Calculations on CeHf7O16 (P-42m) (temperature: 300) with Boltzmann equation in r2SCAN yield an isotropic average of the lattice thermal conductivity at 300 K at the r2SCAN level of 7.5 W m-1 K-1, a lowest principal lattice thermal conductivity at 300 K from the phonon Boltzmann equation with r2SCAN force constants of 4.39 W m-1 K-1, a highest-to-lowest directional ratio of lattice thermal conductivity κl at 300 K obtained by solving the BTE with r2SCAN force constants of 2.06 and an average phonon linewidth-to-frequency ratio at 300 K from the Boltzmann transport equation with r2SCAN of 2.13 %. Calculations on BeB2S4 (I-4) with r2SCAN, quasi-harmonic to first order yield a direction-averaged linear expansion coefficient αL(300 K) computed with the r2SCAN functional of 6.0 ppm/K, a mean linear CTE (300–1000 K, r2SCAN) of 8.0 ppm/K, a Grüneisen γ (300 K, r²SCAN) of 0.83, a thermal pressure coefficient αK_T at 300 K calculated with r²SCAN of 1.69 MPa/K, an αa (300 K, r2SCAN) of 7.3 ppm/K and a coefficient of thermal expansion αb in the b direction at 300 K calculated with r2SCAN of 7.3 ppm/K. Calculations on La2Y2O5 (R-3m) with r2SCAN yield a plasma energy (minimum over polarisation directions) of 0.34 eV, a ratio of the second-largest to the largest principal plasma energy of 1, a solar absorptivity of a planar surface of 55 %, a visible light transmittance of a film 10 nm thick of 69 %, a negative of the ratio of the real to the imaginary part of the permittivity at 633 nm of 0.30 and a reflectance R at λ = 633 nm of 51 %. With r2SCAN+U, we obtain for Ac2Cu2O5 (Pbam) a density of 9.06 g/cm^3 and an energy above the lowest-energy combination of other phases of 5 meV/atom. With r2SCAN+rVV10, we obtain for Y3ZrO6 (R-3) a cell volume per atom of 14.4 Å^3/atom. Calculations on Tl2Mg8Te9 (Pm-3m) with r2SCAN+rVV10 yield a formation energy from the elements of -0.85 eV per atom. With r2SCAN, we obtain for LaAl2N3 (Cmc21) a shear modulus of elasticity of 74 GPa and a tensile modulus of 192 GPa. Calculations on Ba6O (R-3) with r2SCAN+rVV10 yield a K0 of 12 GPa. Calculations on a LiZn5Sn5VN12(0 0 1) slab (Pc) with r2SCAN yield a surface energy σ of 1.63 J/m². With perturbation theory (r2SCAN), we obtain for HgInAlSe4 (I-4) a high-frequency dielectric constant used as input to AMSET of 7.0. With r2SCAN, we obtain for Hf3TaPbBi3 (R3) a shear modulus of elasticity of 44 GPa and a tensile modulus of 117 GPa. With r2SCAN+U, we obtain for Ba2CuO3 (P42/mmc) a formation energy from the elements of -2.23 eV per atom. With G0W0@r2SCAN, we obtain for Ba8Bi10O27 (R-3) a G0W0 band narrowing at the Fermi level (r2SCAN starting point) of -9 %, a G0W0 occupied bandwidth (r2SCAN starting point) of 6.51 eV and a G_0W_0(r²SCAN) QP spectral weight Z at the Fermi energy of 0.65. With HSE06, we obtain for BePo (P63mc) a theoretical smallest direct gap of 2.42 eV. Calculations on LuScAl2O6 (Pmc21) with HSE06 yield a theoretical VBM–CBM gap of 6.39 eV. With r2SCAN, we obtain for Lu3Pd8Sb4 (Fm-3m) an electron group velocity at the Fermi surface of 3.00 10⁵ m/s. With Boltzmann equation in PET-MAD, on a structure that the potential relaxed and DFT didn't, we obtain for MgAlON (R3m) (temperature: 300, grain: 20) a coherence fraction κC/κL at 300 K (MLIP, BTE) of 0.30 %, a 4-phonon scattering normalised by total scattering for heat-transporting modes at 300 K (phonon Boltzmann equation, MLFF) of 2.7 %, a phonon MFP at 50% of cumulative κL at 300 K from the Boltzmann transport equation with an MLIP of 92.4 nm, a lattice thermal conductivity κa at 300 K (Boltzmann transport, ML potential) of 135.55 W m-1 K-1, a b-axis lattice thermal conductivity at 300 K (machine-learned interatomic potential, phonon BTE) of 135.55 W m-1 K-1 and a MLIP-based BTE lattice thermal conductivity along c at 300 K of 90.07 W m-1 K-1. With r2SCAN, we obtain for DySb (Fm-3m) a cell volume per atom of 29.6 Å^3/atom. In experiments on it, the volume is 29.12 Å³/atom (diffraction). With r2SCAN, we obtain for PtPSCl (Pc) a magnetization M of 0.00 μB per atom. Calculations on InAlSb2 (I-42d) (carriers: electrons) with full matrix elements in PBEsol, on HSE06's bands (remark: not converged) yield a μe from full e–ph matrix elements of 9500 cm²/Vs. With r2SCAN, we obtain for WMoSi4 (P4/mmm) a cell volume per atom of 13.4 Å^3/atom. With r2SCAN+rVV10, we obtain for Li3AgIn4Se4S4 (R3m) a shear modulus of elasticity of 35 GPa and a tensile modulus of 88 GPa. Calculations on 2H-VS2 with HSE06 yield a theoretical VBM–CBM gap of 0.96 eV. Calculations on a CaSn5(10-10) slab (P-3m1) with r2SCAN yield a surface energy σ of 0.44 J/m².